Calculated properties

| formula | symmetry | system | functional | remark | result | experiment |
|---|---|---|---|---|---|---|
| TiMnO3 | R3c | - | DFT (PBEsol) | - | cell parameter a 5.103 Å; lattice parameter c 13.82 Å | a = 5.205, c = 13.7 Å |
| monoclinic PdPTe | Cm | neutral V_{Te}, relative to the pure elements, supercell of 24 atoms | SevenNet-0 (machine-learned potential) | - | formation energy 0.5 eV | - |
| trigonal Zn3Cd3S5Te | P3m1 | neutral V_{S} (site 5 of 5), periodic cell with 36 atoms | optB88-vdW | - | calculated widest DOS gap near the Fermi level E_F 0.295 eV; calculated highest occupied to lowest unoccupied eigenvalue gap 0.295 eV | - |
| GaBAs2 | R3m | (11-20) surface, 11.2 Å film | DFT (PBE) | - | ionization energy 4.7 eV | - |
| monoclinic Al6P2As3Sb | Cm | - | rev-vdW-DF2 | - | calculated electronic band gap 0.9 eV | - |
| orthorhombic AuCoSi2 | Pmc21 | - | DFT (PBE) | - | cell parameter a 3.484 Å; unit-cell edge length b 6.049 Å; lattice parameter c 5.458 Å; mass per unit volume 9.011 g/cm^3; average nearest-neighbor distance ⟨d_NN⟩ 2.330 Å; minimum interatomic distance 2.274 Å | - |
| trigonal Pb2SbAs3O12 | P312 | - | DFT (PBEsol) | - | conduction-band effective mass 0.37 m_e | - |
| monoclinic ScSb3Se2Te4 | Pm | atomically thin sheet, 1-layer slab | rev-vdW-DF2 | doubtful | EA 4.7 eV | - |
| trigonal NiFeTe2 | P-3m1 | (11-20) facet, film thickness 5.8 Å | PBE+rVV10L | doubtful: it includes the strain energy of another functional's geometry | surface energy σ 0.9 J/m^2 | - |
| orthorhombic WTaO4 | Cmmm | (010) facet, film thickness 7.1 Å | DFT (PBE) | doubtful | DOS near E_F (about ±0.2 eV) 0.408 states/eV per atom | - |
| orthorhombic MoWN2 | Pmm2 | - | r2SCAN meta-GGA | - | DOS near E_F (about ±0.4 eV) 0.524 states/eV per atom | - |
| triclinic MnCuO2 | P-1 | - | HSE03 | - | calculated widest DOS gap near the Fermi level E_F 1.752 eV; calculated highest occupied to lowest unoccupied eigenvalue gap 1.752 eV; largest on-site spin moment 3.732 μ_B | ordered moment 3.03 μB (triclinic low-temperature crednerite (C-1 setting), for Mn, 4 K, neutron powder diffraction) |